TiNbSi2As2 [P4mm] by r2SCAN -> compression modulus 147 GPa
CuTiO3 (copper titanate) [Pnma] by PBEsol+DMFT -> largest persistent d-electron local moment in the paramagnet 0.950 μ_B, maximum instantaneous local moment of a d shell 0.985 μ_B
Li4BaAs2 [R-3m] by SevenNet-l3i5 (machine-learned potential) -> G_VRH 22.35 GPa, Young's modulus (Voigt–Reuss–Hill average) 52.68 GPa, elastic stiffness constant C11 64.85 GPa, elastic stiffness constant C12 12.77 GPa, elastic stiffness constant C13 7.37 GPa, elastic stiffness constant C33 61.67 GPa
MgGa2 [I4/mmm] by LDA -> cell volume per atom 18.1 Å^3/atom [experiment: MgGa2 (P63/mmc): volume = 19.01 Å³/atom (diffraction)]
Y3As2Bi [P-3m1], ordering with P3m1 symmetry, 33% of pairs unlike by WC (remark: doubtful: it includes the strain energy of another functional's geometry) -> energy difference ΔE with respect to the P-3m1 arrangement having 33% dissimilar-atom pairs -0.095 meV atom⁻¹
COTe [R3m] by PBEsol+D3(BJ) -> cell volume per atom 24.0 Å^3/atom
TaTiRu3Co3 [P-4m2] by rVV10 -> calculated band gap 0.00 eV
tetragonal molybdenum dioxide, -1.5% biaxial strain parallel to (110) by PBEsol (remark: doubtful) -> cell volume per atom 11.1 Å^3/atom [experiment: unstrained MoO2 (P42/mnm): volume = 11.02 Å³/atom (diffraction)]